Calculated properties

Calculations on In2GaN3 (P-3m1) (at 5 GPa) with PBEsol yield a theoretical smallest direct gap of 0.835 eV. With PBEsol, we obtain for Y2Se3 (C2/c) (on the lattice of Sc2Se3) a theoretical smallest direct gap of 0.623 eV. With HSE06, we obtain for MgHg2ZnSe4 (P-42m) a theoretical smallest direct gap of 1.181 eV and a hole mass (harmonic mean over directions) of 0.233 m_e. Measurements on unstrained SrSiN2 (P21/c) find an optical gap of 4.2 eV (roughly, at an unstated temperature). Calculations on SrSiN2 (Cmce) (on the lattice of BaSiN2) with r2SCAN yield a theoretical smallest direct gap of 2.786 eV. With EV93, we obtain for B2NP (Pmn21) (at 9 GPa) a theoretical smallest direct gap of 0.813 eV. With HSE06, we obtain for Sn3Ge2S10 (P-3m1) (-0.8% biaxial strain in the (0001) plane) a theoretical smallest direct gap of 1.850 eV. When Cd2ZnSe3 (alloy, P63mc) is measured, the band gap is 1.99 eV (295 K, photoluminescence). Calculations on Cd2ZnSe3 (I-4m2) with PBEsol+D3(BJ) yield a theoretical smallest direct gap of 0.560 eV. Calculations on AgSc2AsSe2 (I-4m2) (+3% uniaxial strain along [100]) with DD-r2SCANH yield a theoretical smallest direct gap of 2.616 eV. With r2SCANh, we obtain for WMo3Se8 (P-6m2) (-1.5% uniaxial strain along [11-20]) a theoretical smallest direct gap of 1.820 eV. Experimentally, unstrained MgGa2Se4 (defect chalcopyrite-like, tetragonal, I-4) has a band gap of 2.96 eV (powder, 300 K, UV-Vis-NIR diffuse reflectance). Calculations on MgGa2Se4 (magnesium gallium selenide) (I-42m) (on the lattice of MgAl2Se4) with GW (G₀W₀@HSE06) yield a theoretical smallest direct gap of 2.790 eV. Calculations on LaSe2 (Immm) (+2.25% biaxial strain in the (010) plane) with r2SCAN0+SOC yield a theoretical smallest direct gap of 2.951 eV, an energy relative to the unstrained cell of 7.936 meV/atom and a mean in-plane stress, positive in tension of 1.843 GPa. With HSE06, we obtain for Ga5B3P8 (R3m) a theoretical smallest direct gap of 1.770 eV. Calculations on Cd2STe (P-4m2) (+2.4% uniaxial strain along [100]) with LDA yield a theoretical smallest direct gap of 0.357 eV. Calculations on GaBP2 (P-4m2) (-1.6% uniaxial strain along [100]) with GW (G₀W₀@HSE06) yield a theoretical smallest direct gap of 1.581 eV. With vdW-DF3-opt2, we obtain for Ba2SrAs2O8 (R-3m) a theoretical smallest direct gap of 4.327 eV. With r2SCAN+rVV10, we obtain for ScInZnSe3 (Cmcm) (+2% biaxial strain in the (010) plane, other dimensions held) a theoretical smallest direct gap of 1.425 eV. With HSE06, we obtain for BaTa2As2O11 (R-3m) (+2.4% biaxial strain in the (11-20) plane, other dimensions held) a theoretical smallest direct gap of 4.290 eV. With r2SCAN, we obtain for YScIn2N4 (I-4m2) (+4.5% biaxial strain in the (001) plane) a theoretical smallest direct gap of 1.872 eV. With r2SCAN, we obtain for Cu2TlAlS3Se (P1) a theoretical smallest direct gap of 0.280 eV. In experiments on CuAlS2 (chalcopyrite, I-42d) at ambient pressure, the band gap is 3.5 eV. Calculations on CuAlS2 (P-4m2) (at 9 GPa) with r2SCAN yield a theoretical smallest direct gap of 2.423 eV. Calculations on LiNbO2 (lithium niobite) (P63/mmc) (+1% biaxial strain in the (10-10) plane) with PBEsol yield a theoretical smallest direct gap of 1.562 eV. Calculations on Na2YBiO4 (P2/m) with GW (G₀W₀@LDA) yield a theoretical smallest direct gap of 3.686 eV. Calculations on Ba2MgSe2I2 (I4/mmm) with LAK yield a theoretical smallest direct gap of 2.834 eV. In experiments on unstrained MgTe (zincblende, F-43m), the band gap is 3.4 eV (direct, low temperature). Calculations on NiAs-type magnesium telluride (P63/mmc) (+1.5% biaxial strain in the (0001) plane) with evGW0@r2SCAN yield a theoretical smallest direct gap of 2.978 eV. Calculations on Al4BSb5 (Imm2) with r2SCAN yield a theoretical smallest direct gap of 0.684 eV. Calculations on BaSiO3 (barium metasilicate) (R-3m) (+1.2% biaxial strain in the (11-20) plane) with TASK yield a theoretical smallest direct gap of 5.621 eV. Calculations on HfSnPtSe6 (R3) with HSEsol yield a theoretical smallest direct gap of 1.794 eV. With HSE12s, we obtain for K2NaLiSSe (Pmm2) (+1% biaxial strain in the (100) plane) a theoretical smallest direct gap of 3.468 eV. Calculations on CdAg2ZrS4 (I-4) with AM05 yield a theoretical smallest direct gap of 1.867 eV. Calculations on Sb4S5 (P21) with HSE06+D3(BJ) yield a theoretical smallest direct gap of 2.204 eV. Calculations on Lu2SSe2 (Immm) with HSE06 yield a theoretical smallest direct gap of 2.310 eV. Experimentally, InP (P63mc) has a band gap of 1.42 eV (nanostructure, 300 K, photoluminescence). With HSE06, we obtain for wurtzite indium(III) phosphide (P63mc) (+1.5% shear strain between [11-20] and [0001]) a theoretical smallest direct gap of 1.421 eV, an energy relative to the unstrained cell of 0.532 meV/atom and a shear stress of 0.442 GPa.